Computed values

Formula; Space group; measured; Functional; Remark; Result
full-Heusler SnZrNi2; -; -; vdW-DF3-opt2; -; ΔEf -0.54 eV/atom
C15 Fe2Zr; No. 227; volume 14.83 Å³/atom (diffraction); r2SCAN+rVV10; -; cell volume per atom 14.8 A^3/atom
calcite-type manganese carbonate; -; volume 10.29 Å³/atom (295 K, diffraction); rVV10; -; cell volume per atom 10.4 A^3/atom
cubic ytterbium hexaboride; No. 221; -; r2SCAN-L; -; ΔEf -0.46 eV/atom
inverse spinel magnesium indium sulfide; No. 74; -; LDA; -; "a-axis lattice constant 7.557 Å; lattice parameter b 7.476 Å; length of lattice vector c 10.579 Å"
orthorhombic AgTe; No. 62; a = 20.1, b = 8.882, c = 4.614 Å (diffraction, on the paper's own axes); r2SCAN; -; "a-axis lattice constant 20.059 Å; lattice parameter b 8.972 Å; length of lattice vector c 4.766 Å"
tetragonal Au2Ti; No. 139; -; r2SCAN; -; spin magnetic moment of Ti 0.66 Bohr magnetons
Cs2CdGe3S8; P212121; -; r2SCAN; -; ΔEf -0.83 eV/atom
pyrite-type SiAs2; Pa-3; volume 18.21 Å³/atom (diffraction); r2SCAN0; -; cell volume per atom 18.0 A^3/atom
tetragonal lanthanum oxychloride; -; formation enthalpy -243.9 kcal/mol (298 K); HSE06; -; ΔEf -3.34 eV/atom
rhombohedral vanadium(III) chloride; No. 148; volume 22.62 Å³/atom (diffraction); PBE; -; cell volume per atom 28.3 A^3/atom
CsCl-type cesium iodide; No. 221; highest zone-centre phonon 63.7 cm⁻¹ (give or take 1.7); optB88-vdW; without LO-TO splitting; highest-frequency Γ mode without LO–TO splitting 64 cm⁻¹